DFT results

HfNb2MoC4 (No. 10) | PBEsol | bulk modulus B 311 GPa
rhombohedral ZnIn2S4 (No. 160), +1% biaxial strain in the (0001) plane | HSE06+D3 | calculated smallest valence-to-conduction band gap at the same k-point 1.237 eV [measured: unstrained ZnIn2S4 (R3m): band gap 2.86 eV (single crystal, optical absorption at room temperature)]
Hf3TaAl2C2 (No. 156) | r2SCAN | lattice constant a 3.205 Å | c 14.27 Å | mass density 10.39 g/cm3 | average nearest-neighbor distance 2.408 Å
TaMoRuPt (Pmmm) | HSE12s+SOC | density of states within about 0.2 eV of the Fermi energy 0.586 states/eV per atom | mean carrier speed at the Fermi energy 6.385 10⁵ m/s
SrNiAgGa (No. 160) | HSE06 | volume 22.1 Å³/atom
Ba5Sb2P2 (No. 9) | MS-PBEl | formation energy -1.10 eV/atom
Cs2AgBr (No. 123), on the lattice of Cs2AgI | HSE06 | calculated smallest valence-to-conduction band gap at the same k-point 1.913 eV
Mo3PtGeSi3 (P4mm), on the lattice of Ru3PtGeSi3 | r2SCAN+SOC | calculated energy gap 0.00 eV